Calculations on AgNi2Pt2Ru3 (No. 107) with r²SCAN yield a lattice constant a of 3.841 angstrom, a c lattice constant of 14.78 angstrom, a density of 13.99 g/cc and an avg. NN distance rNN of 2.617 angstrom.

With HSE06+D3, we obtain for NbS3-I (P-1) (-0.8% biaxial strain in the (001) plane) a lattice constant a of 4.909 angstrom, a b-axis lattice constant of 6.634 angstrom, a c lattice constant of 9.315 angstrom, a density of 4.169 g/cc, an avg. NN distance rNN of 2.229 angstrom and a min. S–1NN distance of 1.989 angstrom. In the lab, NbS3 (P-1) shows a = 4.963, b = 6.73, c = 9.144 Å (single crystal, single-crystal X-ray diffraction, on the paper's own axes). In the lab, unstrained NbS3 (distorted ZrSe3 type, P-1) shows a density of 4.143 g/cm³.

Calculations on mu-Nb7Ni6 (P = 20 GPa) with r²SCAN yield a lattice constant a of 4.771 angstrom, a c lattice constant of 26.08 angstrom, a density of 9.712 g/cc, an avg. NN distance rNN of 2.486 angstrom, a min. Ni–1NN distance of 2.342 angstrom and a longest center-to-vertex distance in the Ni coordination polyhedron of 2.916 angstrom.

With HSE06, we obtain for Ba4Bi2O (I4mm) a lattice constant a of 5.274 angstrom, a c lattice constant of 18.93 angstrom, a density of 6.203 g/cc and an avg. NN distance rNN of 3.045 angstrom.

Calculations on C4H6Cl10Si4 (No. 2) with HSE06+D3 yield a lattice constant a of 6.323 angstrom, a b-axis lattice constant of 8.448 angstrom, a c lattice constant of 9.179 angstrom, a density of 1.817 g/cc and an avg. NN distance rNN of 1.615 angstrom. Experiment gives it a = 6.19, b = 8.397, c = 9.041 Å (single crystal, 293 K, single-crystal X-ray diffraction, on the paper's own axes).

With r²SCAN, we obtain for Lu2Ni2Zn (No. 71) (uniaxial [100] strain of -4.5%) a lattice constant a of 3.943 angstrom, a b-axis lattice constant of 5.374 angstrom, a c lattice constant of 8.012 angstrom, a density of 10.42 g/cc, an avg. NN distance rNN of 2.582 angstrom and a min. Lu–1NN distance of 2.800 angstrom.

With r²SCAN, we obtain for Pt3Ru (No. 129) (P = 10 GPa) a lattice constant a of 2.710 angstrom, a c lattice constant of 15.70 angstrom, a density of 19.77 g/cc, an avg. NN distance rNN of 2.678 angstrom, a min. Ru–1NN distance of 2.584 angstrom and a longest center-to-vertex distance in the Ru coordination polyhedron of 2.732 angstrom.

With PBEsol, we obtain for Co5IrNi (No. 65) (under biaxial strain of +3% in the (100) plane) a lattice constant a of 3.428 angstrom, a b-axis lattice constant of 25.23 angstrom, a c lattice constant of 3.635 angstrom, a density of 11.53 g/cc, an avg. NN distance rNN of 2.458 angstrom and a min. Co–1NN distance of 2.427 angstrom.

Calculations on C8HfSi3W4 (No. 156) (under biaxial strain of +1.5% in the (0001) plane) with r²SCAN yield a lattice constant a of 3.212 angstrom, a c lattice constant of 22.39 angstrom, a density of 9.081 g/cc, an avg. NN distance rNN of 1.970 angstrom, a min. C–1NN distance of 1.924 angstrom and a longest center-to-vertex distance in the C coordination polyhedron of 2.209 angstrom.

With r²SCAN, we obtain for Nb2Si4VW (No. 47) (P = 12 GPa) a lattice constant a of 3.333 angstrom, a b-axis lattice constant of 4.400 angstrom, a c lattice constant of 7.517 angstrom, a density of 8.027 g/cc, an avg. NN distance rNN of 2.485 angstrom and an average W-site bond length (12 nearest neighbors) of 2.689 angstrom.

With r²SCAN, we obtain for In2Se (Pnnm) (at 2 GPa) a lattice constant a of 11.29 angstrom, a b-axis lattice constant of 15.12 angstrom, a c lattice constant of 3.786 angstrom, a density of 6.343 g/cc, an avg. NN distance rNN of 2.788 angstrom and a min. Se–1NN distance of 2.740 angstrom. Experimentally, In2Se (phase not stated) at ambient pressure has a density of 6.17 g/cm³.

With HSE06, we obtain for B2MgO4 (No. 87) a lattice constant a of 5.782 angstrom, a c lattice constant of 4.050 angstrom, a density of 2.697 g/cc and an avg. NN distance rNN of 1.552 angstrom.

Calculations on Bi2O4Sr (No. 12) (under biaxial strain of -3% in the (100) plane) with HSE06+D3 yield a lattice constant a of 19.86 angstrom, a b-axis lattice constant of 4.183 angstrom, a c lattice constant of 6.076 angstrom, a density of 7.520 g/cc, an avg. NN distance rNN of 2.123 angstrom and a min. Bi–1NN distance of 2.005 angstrom. Experimentally, Bi2O4Sr (C2/m) has a = 19.301, b = 4.356, c = 6.105 Å (X-ray powder diffraction, on the paper's own axes). Experimentally, unstrained Bi2O4Sr (C2/m) has a density of 7.392 g/cm³ (from XRD lattice parameters).

Calculations on VW3Se5Te3 (P3m1) with rVV10 yield a lattice constant a of 3.462 angstrom, a c lattice constant of 26.85 angstrom, a density of 8.223 g/cc and an avg. NN distance rNN of 2.620 angstrom.

With PBEsol, we obtain for CoGdPb5 (No. 123) (under biaxial strain of -1% in the (001) plane) a lattice constant a of 4.690 angstrom, a c lattice constant of 8.004 angstrom, a density of 11.81 g/cc, an avg. NN distance rNN of 2.955 angstrom, a min. Gd–1NN distance of 3.316 angstrom and a longest center-to-vertex distance in the Gd coordination polyhedron of 3.394 angstrom.

With PBEsol, we obtain for Cr5Ta4Ti (No. 123) a lattice constant a of 3.053 angstrom, a c lattice constant of 15.23 angstrom, a density of 12.07 g/cc and an avg. NN distance rNN of 2.639 angstrom.

With r²SCAN, we obtain for Zn2InSb2 (I4/mmm) (+1.2% biaxial strain in the (110) plane) a lattice constant a of 4.035 angstrom, a c lattice constant of 15.70 angstrom, a density of 6.355 g/cc, an avg. NN distance rNN of 2.883 angstrom, a min. Sb–1NN distance of 2.727 angstrom and a longest center-to-vertex distance in the Sb coordination polyhedron of 2.727 angstrom.

Calculations on Al3Ir2Mn (No. 123) (under biaxial strain of -1.2% in the (110) plane) with PBEsol yield a lattice constant a of 2.943 angstrom, a c lattice constant of 8.862 angstrom, a density of 11.26 g/cc, an avg. NN distance rNN of 2.521 angstrom, a min. Al–1NN distance of 2.494 angstrom and a longest center-to-vertex distance in the Al coordination polyhedron of 3.025 angstrom.

With HSE06, we obtain for Sr2YBiO2Te3 (Cm) a lattice constant a of 14.32 angstrom, a b-axis lattice constant of 4.280 angstrom, a c lattice constant of 9.654 angstrom, a density of 5.851 g/cc, an avg. NN distance rNN of 2.493 angstrom and an angle between the a and c axes of the conventional cell of 121.6 °.

With r²SCAN, we obtain for CdTe2Zn (No. 33) (uniaxial [001] strain of -1.2%) a lattice constant a of 7.743 angstrom, a b-axis lattice constant of 8.985 angstrom, a c lattice constant of 7.256 angstrom, a density of 5.698 g/cc, an avg. NN distance rNN of 2.690 angstrom and a min. Cd–1NN distance of 2.829 angstrom.

Calculations on C4Cl6Ge2O4Ru (No. 14) with HSE06+D3 yield a lattice constant a of 8.417 angstrom, a b-axis lattice constant of 10.30 angstrom, a c lattice constant of 11.71 angstrom, a density of 2.425 g/cc, an avg. NN distance rNN of 1.665 angstrom and an angle between the a and c axes of the conventional cell of 129.6 °. Experimentally, it has b = 10.025 Å (X-ray diffraction, on the paper's own axes).

With r²SCAN, we obtain for MnMoVW (No. 216) a lattice constant a of 6.051 angstrom, a density of 11.56 g/cc and an avg. NN distance rNN of 2.620 angstrom.

Calculations on AsGa4In3P6 (No. 160) with HSE06 yield a lattice constant a of 4.015 angstrom, a c lattice constant of 69.12 angstrom, a density of 4.563 g/cc, an avg. NN distance rNN of 2.424 angstrom, a min. Ga–1NN distance of 2.361 angstrom and a longest center-to-vertex distance in the Ga coordination polyhedron of 2.460 angstrom.

With r2SCAN+rVV10, we obtain for Sn2Zn2TeSSe2 (P3m1) (at 4 GPa) a lattice constant a of 3.889 angstrom, a c lattice constant of 15.19 angstrom, a density of 5.725 g/cc, an avg. NN distance rNN of 2.523 angstrom, a min. Se–1NN distance of 2.673 angstrom and a longest center-to-vertex distance in the Se coordination polyhedron of 2.684 angstrom.

Calculations on N3Zr4 (No. 65) (under biaxial strain of -1.2% in the (001) plane) with r²SCAN yield a lattice constant a of 6.401 angstrom, a b-axis lattice constant of 9.058 angstrom, a c lattice constant of 3.294 angstrom, a density of 7.077 g/cc, an avg. NN distance rNN of 2.247 angstrom and a min. N–1NN distance of 2.231 angstrom.

Calculations on Ag3Cu3Ti2 (No. 25) (under biaxial strain of -1.2% in the (001) plane) with r²SCAN yield a lattice constant a of 4.425 angstrom, a b-axis lattice constant of 5.634 angstrom, a c lattice constant of 4.714 angstrom, a density of 8.618 g/cc, an avg. NN distance rNN of 2.677 angstrom and a min. Ti–1NN distance of 2.671 angstrom.

Calculations on MgNa4Se6Si2 (No. 5) (uniaxial [100] strain of -3%) with HSE06 yield a lattice constant a of 7.429 angstrom, a b-axis lattice constant of 11.93 angstrom, a c lattice constant of 7.114 angstrom, a density of 3.546 g/cc, an avg. NN distance rNN of 2.516 angstrom and a min. Si–1NN distance of 2.264 angstrom. In the lab, unstrained MgNa4Se6Si2 (monoclinic, C2) shows a density of 3.506 g/cm³ (from X-ray cell).

With r²SCAN, we obtain for AlIr6Zr (No. 123) a lattice constant a of 3.920 angstrom, a c lattice constant of 7.697 angstrom, a density of 17.85 g/cc, an avg. NN distance rNN of 2.711 angstrom, a min. Ir–1NN distance of 2.690 angstrom and a longest center-to-vertex distance in the Ir coordination polyhedron of 2.804 angstrom.

With r²SCAN, we obtain for Rb2HgF6 (Fm-3m) a lattice constant a of 8.611 angstrom, a density of 5.050 g/cc, an avg. NN distance rNN of 2.305 angstrom, a min. Hg–1NN distance of 2.093 angstrom and a longest center-to-vertex distance in the Hg coordination polyhedron of 2.093 angstrom.

With PBEsol, we obtain for ZrMnGe (I4/mmm) (+0.75% uniaxial strain along [001]) a lattice constant a of 3.744 angstrom, a c lattice constant of 13.65 angstrom, a density of 7.596 g/cc, an avg. NN distance rNN of 2.570 angstrom, a min. Zr–1NN distance of 2.728 angstrom and a longest center-to-vertex distance in the Zr coordination polyhedron of 2.967 angstrom.

Calculations on CoCu2GaSc4 (No. 166) with r²SCAN yield a lattice constant a of 4.569 angstrom, a c lattice constant of 22.36 angstrom, a density of 5.368 g/cc and an avg. NN distance rNN of 2.721 angstrom.

Calculations on IrO4W (No. 65) (under biaxial strain of -0.5% in the (100) plane) with r²SCAN yield a lattice constant a of 6.569 angstrom, a b-axis lattice constant of 6.672 angstrom, a c lattice constant of 3.028 angstrom, a density of 11.01 g/cc, an avg. NN distance rNN of 1.967 angstrom and a min. W–1NN distance of 1.924 angstrom.